Simulation summary

GGA-PBEsol run on ZrNb5N6 (No. 155), at p = 6 GPa finished: volume change = -1.755 %
PET-MAD-S 1.6 (machine-learned potential) run on SnSi3C2Ge2 (No. 156) finished: cell volume per atom = 15.8 A^3/atom
GGA-PBE run on MnS (I-4m2) finished: cell length a = 3.919 angstrom, c lattice constant = 5.376 angstrom, mass per unit volume = 3.499 g/cm^3, average nearest-neighbor distance ⟨dNN⟩ = 2.376 angstrom [measured: MnS (α, cubic, Fm-3m): density = 4 g/cm³ (298 K)]
PET-MAD-S 1.6 (machine-learned potential) run on SnCSi2O8 (No. 44), at p = 5 GPa finished: cell volume per atom = 8.7 A^3/atom
B3LYP run on In2PSb (P-4m2) finished: calculated VBM–CBM gap = 0.73 eV
PW91 run on Li2TaNbO6 (R-3), +2% uniaxial strain along [1-100] finished: elastic strain energy = 2.832 meV/atom, uniaxial stress (+ tensile, − compressive) = 4.115 GPa
r²SCAN run on YVF7 (No. 11) finished: total magnetic moment per atom = 0.11 μB/atom
GGA-PBE run on Ca2BiNbO6 (No. 123) finished: mass per unit volume = 5.232 g/cm^3, average nearest-neighbor distance ⟨dNN⟩ = 2.229 angstrom, cell length a = 4.245 angstrom, c lattice constant = 8.421 angstrom, mean distance between the calcium site and the 12 closest atoms = 2.995 angstrom
HSE06@PBE run on Hf2N2O (No. 139), at p = 4.5 GPa finished: calculated lowest direct bandgap = 3.521 eV
GGA-PBE run on NbZrO4 (P-4m2) finished: formation energy = -2.87 eV atom⁻¹
DFT-LDA run on Li2CuO2 (No. 15), -1% uniaxial strain parallel to [100] finished: cell length a = 4.661 angstrom, cell parameter along the b axis = 8.995 angstrom, c lattice constant = 4.647 angstrom, mass per unit volume = 3.809 g/cm^3, average nearest-neighbor distance ⟨dNN⟩ = 1.862 angstrom, distance from copper to the closest atom in its first coordination shell = 1.814 angstrom [measured: unstrained Li2CuO2 (Immm): density = 3.68 g/cm³ (single crystal, X-ray diffraction)]
GGA-PBE run on Ti3Sn3S2O2 (No. 5) finished: density of electronic states g(E) within roughly 0.2 eV on either side of the Fermi level = 0.604 states/eV per atom, spin polarisation in the vicinity of the Fermi level = -7.16 %, largest local spin magnetic moment μ_spin = 0.526 μB
DFT-LDA run on W3MoGeSi7 (No. 8) (remark: doubtful: it includes the strain energy of another functional's geometry) finished: formation energy = -0.41 eV atom⁻¹
MACE-MPA-0 (machine-learned potential) run on Ti4VCN4 (No. 71) finished: formation energy = -1.52 eV atom⁻¹
GGA-PBEsol run on SrPbZr2O6 (No. 123) (remark: doubtful: it includes the strain energy of another functional's geometry) finished: formation energy = -2.92 eV atom⁻¹
GGA-PBEsol run on Sr2MnMoO6 (No. 225), at p = 2 GPa finished: density of electronic states g(E) within roughly 0.2 eV on either side of the Fermi level = 0.261 states/eV per atom, spin polarisation in the vicinity of the Fermi level = -56.03 %, largest local spin magnetic moment μ_spin = 1.681 μB [measured: Sr2MnMoO6 (P21/c) at ambient pressure: ordered moment = 4.17 μB (for Mn, 1.8 K, neutron powder diffraction)]
GFN1-xTB (tight binding) run on Co2Ni2GeSi3 (No. 6), -1% (001) biaxial strain finished: elastic strain energy = 1.344 meV/atom, ⟨σ∥⟩ (tension positive) = -1.842 GPa
PBE+U run on Zn2MnP2O9 (No. 108) finished: formation energy = -2.19 eV atom⁻¹
rev-vdW-DF2 run on PbAs2CSe5 (No. 156) finished: cell volume per atom = 21.9 A^3/atom
r²SCAN run on CaPbPt6O8 (Pm-3) (remark: doubtful: it includes the strain energy of another functional's geometry) finished: formation energy = -0.97 eV atom⁻¹
PET-OMAD-S (machine-learned potential) run on TaMoN2 (No. 187) finished: polycrystalline shear modulus in the Voigt-Reuss-Hill approximation = 173.8 GPa, Young's modulus (Voigt–Reuss–Hill average) = 443.7 GPa, elastic constant C11 = 543.1 GPa, elastic constant C12 = 198.3 GPa, elastic constant C13 = 210.0 GPa, elastic constant C33 = 674.4 GPa
PBE+rVV10L run on MoSTe (R3m), +3% biaxial strain in the (0001) plane finished: elastic strain energy = 21.99 meV/atom, ⟨σ∥⟩ (tension positive) = 5.316 GPa
r²SCAN run on In2Ga2Sb3F3 (R3) (remark: doubtful: it includes the strain energy of another functional's geometry) finished: formation energy = -0.90 eV atom⁻¹
GGA-PBE run on WMn2Sn (No. 225) finished: average Fermi velocity = 2.790 10⁵ m/s